Calculated properties

Task: estimate the r2SCAN meta-GGA result for SnSi3C4 (space group Amm2).
Answer: volume 12 Å³ per atom

Task: estimate the DFT (PBEsol) result for Chevrel-phase Mo6PbS8.
Answer: volume 18 Å³ per atom
In the lab, it shows a volume of 18.63 Å³/atom (diffraction).

Q: What does rev-vdW-DF2 give for 1T-tin diselenide (space group P-3m1)?
A: The volume is 26 Å³ per atom.
In the lab, it shows a volume of 25.74 Å³/atom (diffraction).

Q: What does AM05 give for SiGe (space group I-4m2)?
A: The volume is 17 Å³ per atom.

Q: What does DFT (PBEsol) give for B20 iron monosilicide?
A: The volume is 11 Å³ per atom.

Task: estimate the GFN1-xTB (tight binding) result for silicon carbide (space group Cm).
Answer: volume 12 Å³ per atom
In experiments on SiC (24-layer polytype, R3m), the volume is 10.37 Å³/atom (diffraction).

Q: What does GFN1-xTB (tight binding) give for WSSe (space group P3m1)?
A: The volume is 18 Å³ per atom.

Task: estimate the DFT (PBEsol) result for NbRuCo (space group Imma) (-2% biaxial strain in the (100) plane).
Answer: volume 13 Å³ per atom

Q: What does rSCAN give for rock-salt TaC (space group Fm-3m)?
A: The volume is 11 Å³ per atom.
In experiments on TaC (Fm-3m), the volume is 11.04 Å³/atom (diffraction).

Q: What does DFT (PBE) give for LaBiAl2O6 (space group P-3m1)?
A: The volume is 14 Å³ per atom.

Task: estimate the DFT (PBEsol) result for Ta2W3 (space group Fmmm) (biaxially strained by +2.4% in the (010) plane).
Answer: volume 17 Å³ per atom

Task: estimate the DFT (PBE) result for Ni3SO6 (space group R3) (remark: not the ground state).
Answer: volume 10 Å³ per atom

Task: estimate the DFT (PBEsol) result for CaNaO2 (space group P4/mmm).
Answer: volume 13 Å³ per atom

Task: estimate the DFT (PBE) result for Ti2IrPdSi4 (space group Pm) (biaxially strained by +3% in the (001) plane).
Answer: volume 15 Å³ per atom

Task: estimate the DFT (PBE) result for HfCu5 (space group F-43m) (under 10 GPa).
Answer: volume 13 Å³ per atom

Q: What does PBE+D3 give for NaBiSe2 (space group P4/mmm)?
A: The volume is 26 Å³ per atom.